Simulation summary

PBE run on B3 TiC, (110)-oriented surface, 8.4 Å film finished: electron affinity = 3.33 eV
r2SCAN run on orthorhombic Si1 Ti1 in No. 65, substitutional Sb on the Si site, 1 in 16 finished: density of states within about 0.4 eV of the Fermi level = 0.576 states/eV per atom
PBE run on Cl6 Cr1 V1, nanosheet finished: largest spin moment on one atom = 2.714 μB, mean in-plane Young's modulus of the sheet = 29.21 N/m
r2SCAN run on trigonal Mg1 Se3 Zn2 in No. 156 finished: lattice constant a = 4.068 Å, lattice constant c = 9.996 Å
PBE+D3(BJ) run on monoclinic Mo3 S4 Se2 in No. 8, nanosheet, 1 layer finished: mean distance to the nearest neighbour = 2.427 Å, height between the outermost atoms = 3.489 Å, lattice constant a = 3.195 Å, lattice constant b = 16.57 Å
HSE06@PBE run on β-Si3N4 in P63/m, (0001) surface, 4.4 Å film finished: calculated smallest direct gap = 2.824 eV [measured: bulk Si3N4 (cubic spinel, Fd-3m): band gap 4.8 eV (powder, soft X-ray absorption and emission spectroscopy)]
LDA run on La4Y2O9 in C2/m, (100) surface, 13.5 Å film finished: calculated smallest direct gap = 2.081 eV
PBEsol run on monoclinic Mg1 O3 Si1 in No. 12 finished: shear modulus (Hill average) = 69.46 GPa, Young's modulus (Hill average) = 183.6 GPa [measured: Mg1 O3 Si1 (perovskite (GdFeO3 type), Pnma): shear modulus 184.2 GPa (Hill average); Mg1 O3 Si1 (phase not stated): Young's modulus 90 GPa (ceramic)]
HSEsol run on trigonal Al1 As3 In2 in No. 156 finished: calculated band gap = 0.71 eV
rev-vdW-DF2 run on orthorhombic Ge1 Ir1 Ni1 Si1 in No. 26, (010)-oriented surface, 5.9 Å film finished: work function = 5.12 eV
PBE run on hexagonal Ag1 Li1 in No. 194, (101̄0)-oriented surface, 12.7 Å film finished: surface energy = 0.65 J/m2
CHGNet 0.3.0+D3(BJ) (machine-learned potential) run on trigonal Al2 As1 Ga1 P2 in No. 156, (112̄0)-oriented surface, 7.9 Å film finished: surface energy = 0.70 J/m2
HSE06@PBE run on wurtzite MgTe, (101̄0)-oriented surface, 15.8 Å film finished: ionization potential = 6.34 eV
PET-OMAD-S (machine-learned potential) run on tetragonal Al1 Au1 Ga1 in No. 119, neutral Ga on the Au site, under +4.5% of biaxial strain in the (001) plane, 24-atom cell, from the pure elements finished: formation energy = 1.07 eV
PET-OMat-S (machine-learned potential) run on rhombohedral Al2 C1 Te1 in No. 160, neutral C vacancy, 28-atom cell, from the pure elements finished: formation energy = 0.67 eV
MACE-MPA-0+D3(BJ) (machine-learned potential) run on trigonal Hf1 S1 Se1 in No. 156, neutral Se vacancy (site 2 of 3), 36-atom cell, from the pure elements finished: formation energy = 3.25 eV